UNI (P4/nmm): theory against experiment

Lattice constant c. Calculations give 9.309 Å with rev-vdW-DF2 and 9.428 Å with rVV10. Experiment gives 9.206 Å and 9.2 Å.

Volume. Calculations give 23.99 Å³/atom with r²SCAN+rVV10, 26.04 Å³/atom with SevenNet-l3i5 (machine-learned potential), 25.83 Å³/atom with BEEF-vdW, 23.06 Å³/atom with DFT (PBEsol), 26.5 Å³/atom with DFT (PBE), 26.85 Å³/atom with vdW-DF2, 23.62 Å³/atom with LDA+U, 22.76 Å³/atom with HSE06+D3(BJ), 23.42 Å³/atom with rev-vdW-DF2, 24.48 Å³/atom with rVV10 and 24.07 Å³/atom with r²SCAN+D3(BJ). In the lab it is 24.43 Å³/atom (diffraction).

Lattice constant a. Calculations give 3.947 Å with rVV10 and 3.885 Å with rev-vdW-DF2. In the lab it is 3.99 Å (diffraction).